First-principles data

compound & symmetry & system & lab value & method & remark & result \\
\hline
Ca3Fe2Si3O12 & Ia-3d & - & shear modulus = 90 GPa (andradite, garnet, single crystal, 298 K, 96 mol% andradite), C11 = 289 GPa (andradite, garnet, single crystal, 298 K, 96 mol% andradite), C12 = 92 GPa (andradite, garnet, single crystal, 298 K, 96 mol% andradite) & r2SCAN0 & - & aggregate shear modulus 94.9 GPa; aggregate Young's modulus 239 GPa; Poisson coefficient ν in the isotropic approximation 0.259; elastic constant C11 306 GPa; elastic constant C12 94.9 GPa; elastic constant C13 94.9 GPa \\
orthorhombic yttrium orthoferrite & - & on the r2SCAN+rVV10 structure & - & HSE06 & on the structure from r²SCAN+rVV10 & high-frequency dielectric constant 4.96 \\
Li2ZnGe & F-43m & - & volume = 14.28 Å³/atom (diffraction) & MS2 & - & volume per atom 13.9 Å3/atom \\
alpha-NaFeO2-type KBiSe2 & - & - & a = 4.264, c = 23.029 Å (298 K, synchrotron powder diffraction) & optB88-vdW & - & cell length a 4.295 Å; c-axis lattice parameter 22.932 Å \\
spinel mercury indium sulfide & - & - & smallest direct gap = 1.75 eV (optical reflection) & HSE06 & - & calculated Eg (direct) 1.72 eV \\
V6O13 & C2/m & - & formation enthalpy = -4456 kJ/mol (298 K) & revPBE+D3 & - & formation enthalpy -2.16 eV per atom \\
alpha-silver gallium oxide & R-3m & - & a = 2.991, c = 18.555 Å (3-layer polytype, powder XRD) & optB86b-vdW & - & cell length a 3.006 Å; c-axis lattice parameter 18.681 Å \\
AgAsSe2 & R-3m & - & a = 3.915, c = 20.376 Å (diffraction) & revPBE+D3 & - & cell length a 3.842 Å; c-axis lattice parameter 19.133 Å \\
CaTa2O6 (calcium metatantalate) & Pnma & - & - & HSEsol & - & high-frequency dielectric constant 4.30 \\
PdCrO2 & R-3m & - & - & optB88-vdW & - & aggregate shear modulus 64.3 GPa; aggregate Young's modulus 172 GPa; Poisson coefficient ν in the isotropic approximation 0.336; elastic constant C11 224 GPa; elastic constant C12 99.3 GPa; elastic constant C13 138 GPa \\
CsCl-type ZrRu & - & - & formation enthalpy = -150 kJ/mol (calorimetry) & PET-OMATPES (a learned potential that was trained on r2SCAN), at its own relaxed structure and not DFT's & - & formation enthalpy -0.74 eV per atom \\
eulytine (bismuth orthosilicate) & - & - & volume = 14.28 Å³/atom (diffraction) & LDA & - & volume per atom 13.8 Å3/atom \\
YCo3B2 & P6/mmm & - & a = 5.031, c = 3.036 Å (polycrystal, powder XRD) & HSE06+D3 & - & cell length a 5.015 Å; c-axis lattice parameter 2.902 Å \\
Rb(H2SeO3)(HSeO3) & P212121 & - & volume = 13.74 Å³/atom (diffraction) & BEEF-vdW & - & volume per atom 15.7 Å3/atom \\
RbTbSe2 & R-3m & - & - & B3LYP & - & formation enthalpy -2.02 eV per atom \\
sillenite-type Bi12TiO20 & - & - & - & vdW-DF3-opt2 & - & incompressibility 60 GPa \\